Calculated properties

An interstitial H atom (Hᵢ) in Cs₃TaO₄ (Pnma) was studied in r²SCAN, against HSE06's band edges, where its E<sub>C</sub> − E<sub>D</sub> equals 1.48 eV, its acceptor level above the VBM equals 3.68 eV, its min(E<sub>T</sub> − E<sub>V</sub>, E<sub>C</sub> − E<sub>T</sub>) for the deepest defect level equals 1.48 eV and its formation energy of H_i⁺ at the VBM relative to H<sub>2</sub> gas equals -2.23 eV. Within r²SCAN, GaTiSb (P4/nmm) is found to have a bulk modulus K of 93 GPa. Within r²SCAN, CsTlGa₂S₄ (C2/c) is found to have a crystal density of 4.55 g/cm^3, a formation energy with respect to competing phases of -3 meV per atom and an E<sub>coh</sub> per atom of 3.54 eV per atom. Within r²SCAN+rVV10, Mg2TlSn2As5 (P1) is found to have a cell volume per atom of 28 Å³ per atom. a (001)-oriented Pt<sub>2</sub>NiMo<sub>3</sub> surface (Pmma) was studied in RPBE (remark: on (001), O next to Mo and Pt, H to Pt), where its RPBE energy barrier for dissociative chemisorption of H<sub>2</sub>O(g) equals 0.67 eV, its transition-state energy E<sub>TS</sub> for dissociative adsorption of H<sub>2</sub>O with the RPBE functional equals 0.67 eV and its RPBE energy of H<sub>2</sub>O fragments coadsorbed on neighboring sites equals 0.09 eV. Rh<sub>4</sub>Pt<sub>3</sub>Se<sub>13</sub> (P3) was studied in r²SCAN+rVV10, where its cell volume per atom equals 20 Å³ per atom. Al<sub>2</sub>CaSiO<sub>6</sub> (P2<sub>1</sub>/c) was studied in r²SCAN, where its modulus of rigidity equals 84 GPa and its Young's modulus equals 210 GPa. Within r²SCAN+U, Co<sub>3</sub>CaAs<sub>8</sub>O<sub>16</sub> (P-4b2) is found to have a cell volume per atom of 15 Å³ per atom. a (101)-oriented Li<sub>12</sub>Na<sub>3</sub>CsGe<sub>4</sub>O<sub>16</sub> surface (I4/m) was studied in r²SCAN, where its specific surface energy equals 0.8 J m-2. Sc3NbC3 (Pm-3m) was studied in r²SCAN, where its bulk modulus K equals 182 GPa. ScMg<sub>2</sub>CaSrLiN<sub>4</sub> (P2<sub>1</sub>/m) was studied in r²SCAN, where its modulus of rigidity equals 66 GPa and its Young's modulus equals 162 GPa. MgCu<sub>2</sub>GeTe<sub>4</sub> (I-42m) was studied in r²SCAN+rVV10, where its cell volume per atom equals 28 Å³ per atom. Within HSE06, Ga<sub>2</sub>GeSiSe<sub>2</sub> (R3m) is found to have a theoretical direct band gap of 1.40 eV and a theoretical band-gap energy (incl. SOC) of 1.33 eV. Within HSE06, SnNaP (Pnma) is found to have a theoretical bandgap energy of 0.3 eV. Measurements on SnNaP (P63mc) find an optical gap of 0.95 eV (from a Tauc plot for an indirect gap, at an unstated temperature, by diffuse reflectance). AgSc2Te4 (R-3m) was studied in r²SCAN, where its crystal density equals 5.77 g/cm^3, its formation energy with respect to competing phases equals 91 meV per atom, its E<sub>coh</sub> per atom equals 3.81 eV per atom and its electronic DOS g(E<sub>F</sub>) equals 0.40 per eV per atom. Interstitial H in Bi3NbO7 (C2221) was studied in the study of a defect (r²SCAN, against HSE06's band edges), where its ΔH<sub>f</sub> of the defect at E<sub>F</sub> = E<sub>VBM</sub> + E<sub>g</sub>/2 in its most favorable growth limit equals 0.03 eV. In5Ga2Al5TeS17 (P1) was studied in HSE06, where its cell volume per atom equals 24 Å³ per atom. HgCa<sub>2</sub>Ba<sub>6</sub>Se<sub>3</sub>O<sub>18</sub> (Immm) was studied in HSE06, where its theoretical band-gap energy (incl. SOC) equals 2.62 eV, its crystal density equals 6.54 g/cm^3 and its formation energy with respect to competing phases equals 71 meV per atom. Within GGA-PBEsol, ErRh3Be2 (Imma) (remark: 4f moments left out) is found to have a magnetic moment of 0.0 Bohr magnetons per atom. Mg<sub>3</sub>Ge<sub>2</sub>Te<sub>2</sub> (P-3m1) was studied in r²SCAN+rVV10, where its bulk modulus K equals 47 GPa. Sm4RhSn4 (Pnma) was studied in r²SCAN, where its modulus of rigidity equals 37 GPa and its Young's modulus equals 95 GPa. HfCuCsSe<sub>2</sub>S (Cmcm) was studied in HSE06, where its cell volume per atom equals 26 Å³ per atom. Within r²SCAN, a (041)-oriented ZnCu<sub>3</sub>LiSi<sub>2</sub>S<sub>7</sub> surface (Cc) (remark: may be polar) is found to have a specific surface energy of 0.5 J m-2. Within r²SCAN, RbBa4CuTa2Nb4O20 (Pm) is found to have a magnetic moment of 0.0 Bohr magnetons per atom. Within r²SCAN, Tl2Te (P63/mmc) is found to have a bulk modulus K of 17 GPa. Within r²SCAN+rVV10, NaSiSe2 (P2/c) is found to have a modulus of rigidity of 15 GPa and a Young's modulus of 38 GPa. a (110)-oriented AlWGe surface (Fdd2) was studied in r²SCAN, where its specific surface energy equals 1.9 J m-2. Within HSE06+D3, N<sub>8</sub>H<sub>32</sub>SeO<sub>31</sub>I<sub>8</sub> (P1) is found to have a theoretical band-gap energy (incl. SOC) of 2.87 eV, a crystal density of 3.15 g/cm^3 and a formation energy with respect to competing phases of 387 meV per atom. Within r²SCAN, BiW<sub>3</sub>V<sub>2</sub> (I4/mmm) is found to have a maximum atomic magnetic moment μ<sub>max</sub> of 1.30 μ_B, a net magnetization of 0.14 T, an absolute DOS spin polarization at E<sub>F</sub> of 16 % and an E(lowest non-FM order) − E(FM) of 9 meV per magnetic atom. The (010) surface of Hf6ReZn5 (Cmmm) was studied in GGA-PBEsol, where its specific surface energy equals 1.9 J m-2. Within r²SCAN, Sc<sub>2</sub>Zr<sub>3</sub>HgB<sub>8</sub>Bi (P3m1) is found to have an E<sub>form</sub> of -0.9 eV per atom. 2H delafossite AlAgO<sub>2</sub> (start: HSE06) was studied in GW (G0W0@HSE06), where its theoretical bandgap energy equals 3.4 eV. When AlAgO2 (β, cristobalite type) is measured, the band gap is 2.83 eV.